{"compound": "double perovskite Cs₂NaBiBr₆", "method": "DFT (PBEsol)", "volume [Å³ per atom]": 36.7}
{"compound": "orthorhombic La₂CuO₄", "system": "ε_biax = +2% in the (001) plane", "method": "PET-OMAD-S (machine-learned potential)", "remark": "doubtful: it relaxed to a cell whose proportions differ from the given one's by over 8%", "volume [Å³ per atom]": 14.2, "observed": "unstrained La2CuO4 (Cmce): volume = 13.58 Å³/atom (diffraction)"}
{"compound": "hexagonal zirconium zinc carbide (Zr₂ZnC)", "space_group": "P6₃/mmc", "method": "r2SCAN meta-GGA", "volume [Å³ per atom]": 17.1}
{"compound": "Cs2TaBr6", "space_group": "P-3m1", "method": "MS-PBEl", "volume [Å³ per atom]": 41.8}
{"compound": "trigonal RuW₃C₂N₂", "space_group": "P3m1", "method": "HSE06 hybrid DFT", "volume [Å³ per atom]": 10.2}
{"compound": "C4H6Cl10Si4", "space_group": "P-1", "system": "at 8 GPa", "method": "rVV10", "volume [Å³ per atom]": 14.1, "observed": "C4H6Cl10Si4 (P-1) at ambient pressure: volume = 18.94 Å³/atom (293 K, diffraction)"}
{"compound": "Y5Sc3Sb6As2", "space_group": "R-3m", "method": "PET-OMAD-S+D3(BJ) (machine-learned potential)", "volume [Å³ per atom]": 24.9}
{"compound": "triclinic CuS₂C₂O₆F₆", "space_group": "P1̄", "system": "ε_[010] = -1%, uniaxial", "method": "rev-vdW-DF2", "volume [Å³ per atom]": 12.5, "observed": "unstrained CuS2C2O6F6 (P-1): volume = 13.02 Å³/atom (diffraction)"}
{"compound": "orthorhombic mercury cadmium tin sulfide (HgCd₂SnS₄)", "space_group": "Cmmm", "method": "r2SCAN meta-GGA", "volume [Å³ per atom]": 21.3}
{"compound": "α-MoB2", "space_group": "P6/mmm", "system": "+1.5% biaxial strain in the (11-20) plane", "method": "optB88-vdW", "volume [Å³ per atom]": 9.1, "observed": "unstrained MoB2 (P6/mmm): volume = 8.27 Å³/atom (diffraction)"}
{"compound": "monoclinic ordered YSc₀.₅In₀.₅N₂", "space_group": "C2", "method": "HSE06 hybrid DFT", "volume [Å³ per atom]": 13.2}
{"compound": "orthorhombic silver indium chloride (Ag₂InCl₅)", "space_group": "Cmcm", "method": "SevenNet-0 (machine-learned potential)", "volume [Å³ per atom]": 28.9}
{"compound": "monoclinic Ga₂Al₄P₅As", "space_group": "Cm", "system": "ε_biax = +1% in the (001) plane", "method": "DFT (PBEsol)", "volume [Å³ per atom]": 21.0}
{"compound": "trigonal Hf₂WS₂Se₄", "space_group": "P3m1", "system": "ε_[11̄00] = -1.2%, uniaxial", "method": "r²SCAN+rVV10", "volume [Å³ per atom]": 23.1}
{"compound": "wurtz-kesterite Ag₂FeSiS₄", "system": "magnetic configuration: parallel", "method": "AM05", "volume [Å³ per atom]": 20.3}
{"compound": "orthorhombic intermetallic Hf₂ZrCo", "space_group": "Cmc2₁", "system": "ε_[100] = -1.6%, uniaxial", "method": "PET-MAD-S 1.6 (machine-learned potential)", "volume [Å³ per atom]": 19.2}
{"compound": "Pb6Cd4Se4TeS5", "space_group": "Pm", "system": "-3% uniaxial strain along [100]", "method": "r2SCAN meta-GGA", "volume [Å³ per atom]": 25.7}
{"compound": "monoclinic ordered YTa₀.₅Nb₀.₅O₄", "space_group": "P2", "method": "MACE-MPA-0+D3(BJ) (machine-learned potential)", "volume [Å³ per atom]": 12.5}
{"compound": "CuAgAl2S2Te2", "space_group": "P1", "system": "P1 order with 58% unlike pairs", "method": "DFT (PBEsol)", "volume [Å³ per atom]": 23.5}
{"compound": "antiperovskite Co₄N", "system": "ε_biax = +1.5% in the (001) plane", "method": "GAM", "volume [Å³ per atom]": 10.8}
{"compound": "tetragonal lutetium scandium silicide (LuScSi)", "space_group": "I4/mmm", "system": "ε_biax = -2% in the (001) plane", "method": "CHGNet 0.3.0 (machine-learned potential)", "volume [Å³ per atom]": 21.5}
{"compound": "CoNiGe2Si2", "space_group": "R3m", "system": "+3% biaxial strain in the (0001) plane", "method": "PET-OMat-S (machine-learned potential)", "volume [Å³ per atom]": 14.5}
{"compound": "tetragonal Rb₂NbO₃F", "space_group": "I4mm", "method": "LAK", "volume [Å³ per atom]": 16.7}
{"compound": "hexagonal intermetallic VPtGa", "space_group": "P6₃/mmc", "method": "HSE06 hybrid DFT", "remark": "not the ground state; doubtful", "volume [Å³ per atom]": 14.3}